Calculated properties

Ba4 Bi2 Te1 (I-42d, #122) / r²SCAN / volume 42.9 Å³/atom
Bi2 Cs3 La1 Se6 (C2/m, #12) / r2SCAN+rVV10 / volume 34.3 Å³/atom
Ag3 F6 P1 Te1 (R-3, #148) / r²SCAN / volume 15.9 Å³/atom
S6 Sb2 Si1 (P2/c, #13) / r2SCAN+rVV10 / volume 25.7 Å³/atom
O5 Sc2 Sr2 (Imma, #74) / r²SCAN / volume 15.0 Å³/atom
C10 Ca3 Co9 Ru1 Y7 (P2, #3) / r²SCAN / volume 15.7 Å³/atom
In2 Se3 Tl2 (P2₁/c, #14) / HSE06+D3 / volume 28.6 Å³/atom
B2 Co3 Ti1 (R-3m, #166) / r²SCAN / volume 9.4 Å³/atom
β-cristobalite silicon dioxide (I-42d, #122) / PBE0 / volume 15.4 Å³/atom; vs experimental value: SiO2 (P3121): volume 12.58 Å³/atom (diffraction)
Cu1 Ga2 Si2 (R-3m, #166) / r²SCAN / volume 16.1 Å³/atom
Fe6 V1 W1 (Amm2, #38) / OFR2 / volume 11.3 Å³/atom
Al1 N1 Ti1 (R-3m, #166) / r²SCAN / volume 11.4 Å³/atom
ordered PrMn₂Ge₀.₂₅Si₀.₇₅C (Pm, #6) / PBEsol / volume 14.1 Å³/atom
Au2 Hf1 S3 (P-1, #2) / r2SCAN+rVV10 / volume 21.5 Å³/atom
Al8 Mg15 Ni7 O15 (P4/mmm, #123) / PBEsol / volume 10.3 Å³/atom
Al1 In2 (Immm, #71) / r²SCAN / volume 23.1 Å³/atom